DFT results

With DFT-PBEsol, we obtain for a Na substitutional on Ba (Na$_\text{Ba}$) (site 2 of 2) in 6H-FeBaO$_3$ (1/6 substitution) a substitution energy E$_{sub}$ of 4.1 eV.

With DFT-PBEsol, we obtain for P substituting for As in Hf6MnAs2 (space group P-62m) (1 in 6) a DOS near E$_F$ (about ±0.4 eV) of 0.802 states/eV per atom, a spin polarization ratio near the Fermi energy of -0.64 %, a net spin magnetic moment per cell of 2.536 μ_B and a maximum local spin moment of 0.673 μ_B.

Calculations on the (100) AcHO$_2$ surface (space group P2$_1$) (d$_{slab}$ = 8.5 Å) with DFT-r2SCAN yield a calculated band gap of 3.5 eV.

With DFT (LDA), we obtain for the (001) HgP$_2$ surface (space group P4$_3$2$_1$2) (d$_{slab}$ = 9.8 Å) an ionisation energy of 4.9 eV.

With DFT-r2SCAN, we obtain for AgSAsO (space group P2$_1$) a cell length a of 6.338 Å, a length of lattice vector b of 4.580 Å and a c-axis length of 11.52 Å.

Calculations on a C substitutional on Si (C$_\text{Si}$) in zircon-type ZrSiO$_4$ (1/6 substitution) with DFT-HSE06 yield a calculated largest eigenvalue gap in the neighborhood of the Fermi level of 5.968 eV and a calculated energy of the lowest unoccupied state relative to the highest occupied state of 5.968 eV. As measured, undoped ZrSiO4 (I41/amd) has a band gap of 7.1 eV (estimate from synchrotron-excited luminescence spectra).

Calculations on a neutral Ta-on-Sn antisite defect (Ta$_\text{Sn}$) in Sn$_2$CoTa$_6$ (space group P31m) (simulation box of 27 atoms) with DFT-r2SCAN yield a DOS near E$_F$ (about ±0.4 eV) of 0.649 states/eV per atom.

With N12-SX, we obtain for Sn$_2$Be$_2$PAs$_3$ (space group C2) a calculated band gap of 1.4 eV.

With DFT-r2SCAN, we obtain for the (010) surface of La6AgIn5 (space group Cmmm) (8.2 Å film) a DOS near E$_F$ (about ±0.2 eV) of 1.017 states/eV per atom.

Calculations on the (100) Mo$_4$W$_5$ surface (space group I4/mmm) (d$_{slab}$ = 14.1 Å) with HSEsol yield a work function of 4.1 eV.

Calculations on HfZr2Ru3 (space group P-3m1) with WC yield a DOS near E$_F$ (about ±0.4 eV) of 0.344 states/eV per atom.

With HISS, we obtain for Sn$_3$Nb$_4$ (space group I4/mmm) a DOS near E$_F$ (about ±0.4 eV) of 0.421 states/eV per atom.

Calculations on the (11$\bar{2}$0) SnSrTeO$_6$ surface (space group P312) (d$_{slab}$ = 5.3 Å) with HISS+SOC (remark: doubtful: it includes the strain energy of another functional's geometry) yield a surface energy of 1.2 J m-2.

Calculations on Ga$_4$Zr$_4$TiHf (space group P4/m) with DFT (LDA) yield a calculated band gap of 0.0 eV.

Calculations on GeSbTe$_3$ (space group P2$_1$/m) with r2SCAN+rVV10 yield a cell length a of 7.073 Å, a length of lattice vector b of 4.116 Å, a c-axis length of 10.43 Å, a theoretical density of 6.315 g cm⁻³, a mean nearest-neighbor separation of 2.878 Å and a cell angle beta (conventional cell) of 90.97 degrees.

Calculations on the (001) surface of Pd4Ag5 (space group I4/mmm) (6.0 Å film) with DFT (LDA) yield a calculated band gap of 0.0 eV.

With DFT-PBEsol, we obtain for Ge$_5$C$_3$ (space group I$\bar{4}$2m) a formation enthalpy of 0.5 eV atom⁻¹.

With DFT-PBEsol, we obtain for a film with its surfaces parallel to the (100) planes of Zn$_2$Ca$_2$Sr (~9 Å thick, indexed on the ordered crystal's axes) a DOS near E$_F$ (about ±0.2 eV) of 1.000 states/eV per atom.

Calculations on Sc$_2$YN$_3$ (space group P2$_1$/m) with DFT-HSE06 yield a calculated direct band gap of 0.959 eV.

Calculations on a neutral Ta monovacancy (V$_\text{Ta}$) (next to 3 Al, 12 Cr and 1 Ta) in AlCr$_8$Ta$_2$Hf (space group P3m1) (36-atom cell, μ$_i$ = μ$_i$(pure element)) with LAK (remark: doubtful: it includes the strain energy of another functional's geometry) yield a ΔE$_f$ of 5.5 eV.

Calculations on Al$_6$Te$_5$Se$_3$ (space group Pm) with r2SCAN+D3(BJ) yield a DOS near E$_F$ (about ±0.4 eV) of 0.182 states/eV per atom.

With SevenNet-0 (machine-learned potential), we obtain for an Ag substitutional on Au (Ag$_\text{Au}$) (site 3 of 3) in AlGa$_3$Au$_4$Sr$_2$ (space group C222) (1/12 substitution) a substitution energy E$_{sub}$ of 0.9 eV.

With DFT-PBEsol, we obtain for the (010) PtIr$_5$ surface (space group Cmmm) (d$_{slab}$ = 11.6 Å) a calculated band gap of 0.0 eV.

Calculations on Hf2Fe3Sn (space group P63/mmc) with r2SCAN+rVV10 yield a DOS near E$_F$ (about ±0.4 eV) of 0.571 states/eV per atom, a spin polarization ratio near the Fermi energy of -6.87 % and a maximum local spin moment of 2.360 μ_B.